{"formula": "ScNb2B6", "sg": "P6/mmm", "xc": "phonons alone in r2SCAN, at 300 K", "mean free path of conduction electrons at room temperature with the r2SCAN meta-GGA [nm]": 14.6}
{"formula": "silver copper indium sulfide (AgCuIn2S4)", "sg": "I-4", "xc": "TASK", "computed TASK band gap indirectness (E_dir − Eg) [eV]": 0.00}
{"formula": "scandium tin telluride (ScSnTe)", "sg": "P4/nmm", "xc": "r²SCAN", "enthalpy of formation [eV/atom]": -0.86}
{"formula": "titanium tantalum oxide (TiTa2O7)", "sg": "C2/m", "xc": "r2SCAN+U", "remark": "without LO-TO splitting", "highest-frequency Γ mode without LO–TO splitting [cm-1]": 1053, "observed": "highest zone-centre phonon 1019 cm⁻¹ (monoclinic 3x3 shear ReO3 structure, powder, 300 K, Raman scattering)"}
{"formula": "Bi2Sb2Te", "sg": "R-3m", "xc": "r2SCAN+rVV10", "plasma frequency ωp along a [eV]": 8.50, "b-axis plasma frequency [eV]": 8.50, "plasma frequency along the c axis [eV]": 9.25, "maximum directional plasma frequency ωp,max [eV]": 9.25}
{"formula": "silver copper scandium selenide (AgCu2Sc3Se6)", "sg": "P2/m", "case": "(103)-oriented surface", "xc": "r²SCAN", "γ_surf [J m-2]": 0.45}
{"formula": "beryllium hafnium oxide (Be2HfO4)", "sg": "C222", "xc": "r²SCAN", "bulk modulus K [GPa]": 225}
{"formula": "Sb2Se2S", "sg": "Pnma", "case": "temperature: 300", "xc": "r2SCAN+rVV10", "lattice contribution to the thermal conductivity at room temperature, maximized over direction (Boltzmann equation, r2SCAN functional) [W m-1 K-1]": 2.26, "mean κ_lat at room temperature with no phonon–isotope scattering (r2SCAN phonon BTE) [W m-1 K-1]": 1.16, "proportion of heat-carrying phonon scattering due to four-phonon interactions in an r2SCAN BTE calculation at room temperature [%]": 12.2, "Λ50 at room temperature (phonon BTE, r2SCAN) [nm]": 12.6}